How well do first-principles methods describe SmMn2Si2 (I4/mmm)?

Lattice constant c. Calculations give 10.4 Å with DFT-PBEsol. In the lab it is 10.503 Å (tetragonal ThCr2Si2-type, 300 K, powder XRD) and 10.51 Å (X-ray diffraction).

Lattice constant a. Calculations give 3.878 Å with DFT-PBEsol. Measurements give 3.973 Å (tetragonal ThCr2Si2-type, 300 K, powder XRD) and 3.99 Å (ThCr2Si2 type, polycrystal, X-ray diffraction).